Simulation summary

According to DFT (PBE), TiNb3O6 (R-3, No. 148) has a bulk modulus of 149 GPa. At the DFT (PBE) level, Cs3RbPdI2 (R-3m, No. 166) shows a net magnetic moment of 0.00 μB per atom. According to r²SCAN+rVV10, BiCuP2Se6 (R-3, No. 148) has a net magnetic moment of 0.00 μB per atom. At the DFT (r2SCAN) level, monoclinic sodium vanadyl phosphate shows a density of 3.49 g/cm³, an energy above competing phases of -36 meV/atom and a cohesive energy of 5.47 eV/atom. At the DFT (r2SCAN) level, LaNi3B (Imma, No. 74) shows a net magnetic moment of 0.00 μB per atom. According to hybrid DFT (HSE06), La4Sn2BrCl3 (P3m1, No. 156) has a calculated least direct gap of 0.86 eV. According to DFT (r2SCAN), SrRu3Ga2 (P6/mmm, No. 191) has a largest atomic moment of 1.00 μB, a magnetisation of 0.32 T, a size of the spin polarisation at Fermi level of 29 % and a lead of parallel spins over the best other order of 11.5 meV per magnetic atom. At the r²SCAN+D4 level, PNH3Cl3 (Pmn21, No. 31) shows a volume of 16.0 Å³ per atom. According to DFT (PBEsol), LiTl2GaF6 (Fm-3m, No. 225) (compare: mixture) has a volume in PBEsol of 13.74 Å³ per atom and a formation energy in PBEsol of -2.370 eV per atom. At the DFT (PBE) level, UPSe (P4/nmm, No. 129) shows a formation energy of -0.99 eV per atom. According to DFT (r2SCAN), Li2Pd2Bi (R-3m) has a net magnetic moment of 0.00 μB per atom. According to r²SCAN+rVV10, B1 lanthanum bismuthide has a density of 7.94 g/cm³, an energy above competing phases of -253 meV/atom, a cohesive energy of 4.69 eV/atom and a states at Fermi level of 0.08 per eV per atom. At the DFT (PBE) level, LaHfSbO6 (P312, No. 149) shows a density of 6.68 g/cm³, an energy above competing phases of 28 meV/atom and a cohesive energy of 6.25 eV/atom. At the DFT (r2SCAN) level, Ba2NiSnO6 (Fm-3m, No. 225) shows a volume of 13.5 Å³ per atom. At the r²SCAN+U level, CrZrF6 (P-1, No. 2) shows a largest atomic moment of 3.16 μB, a magnetisation of 0.00 T and a lead of parallel spins over the best other order of -1 meV per magnetic atom. At the r²SCAN+U+rVV10 level, Mn(BF4)F (Cmc21, No. 36) shows a formation energy of -2.98 eV per atom. According to r²SCAN+rVV10, LiAlP2S6 (C2/c) has a volume of 20.5 Å³ per atom. According to HSEsol, CsCdSb (P63/mmc, No. 194) has a calculated least direct gap of 0.73 eV, a density of 5.18 g/cm³ and an energy above competing phases of 17 meV/atom. According to DFT (r2SCAN), B20 rhodium germanide (P213, No. 198) has a density of 9.87 g/cm³, an energy above competing phases of 66 meV/atom, a cohesive energy of 5.15 eV/atom and a states at Fermi level of 0.15 per eV per atom. Measurements on RhGe (Pnma) find a density of 9.7 g/cm³ (calculated from X-ray cell). According to DFT (r2SCAN), YNi2Ge (P63/mmc, No. 194) has a formation energy of -0.60 eV per atom. According to DFT (PBE), CsHf2Se4 (P2/m, No. 10) (NM calculation) has a formation energy of -1.38 eV per atom. At the r²SCAN+U level, LuFe4Hf3O12 (P1, No. 1) shows a volume of 11.4 Å³ per atom. At the r²SCAN+rVV10 level, BaI2·2H2O (C2/c, No. 15) shows a net magnetic moment of 0.00 μB per atom. According to DFT (r2SCAN), palladium sulfate (C2/c, No. 15) has a shear modulus of 12 GPa and a Young's modulus of 32 GPa. According to r²SCAN+rVV10, TaWS (P4/nmm, No. 129) has a formation energy of -0.50 eV per atom. According to hybrid DFT (HSE06), Ba2CdAs2 (Cmc21, No. 36) has a calculated band gap of 1.02 eV. At the DFT (r2SCAN) level, TiPO4 (I41/amd) shows a shear modulus of 87 GPa and a Young's modulus of 222 GPa. At the DFT (r2SCAN) level, Pd2In3 (P-3m1, No. 164) shows a formation energy of -0.56 eV per atom. When it is measured, the formation enthalpy is -276.1 kJ/mol (powder, 320 K, tin solution calorimetry). According to DFT (PBE), Li3AgI4 (Pmn21, No. 31) has a net magnetic moment of 0.00 μB per atom. At the DFT (r2SCAN) level, PbMg(TeO3)2 (R-3, No. 148) shows a volume of 15.6 Å³ per atom. According to DFT (r2SCAN), Ir5Pd2P3 (Cmcm) has a density of 14.55 g/cm³, an energy above competing phases of 6 meV/atom, a cohesive energy of 5.86 eV/atom and a states at Fermi level of 0.29 per eV per atom. At the DFT (r2SCAN) level, AgTe (Pmmn, No. 59) shows a volume of 26.9 Å³ per atom. In the lab, AgTe (Pnma) shows a volume of 25.74 Å³/atom (diffraction).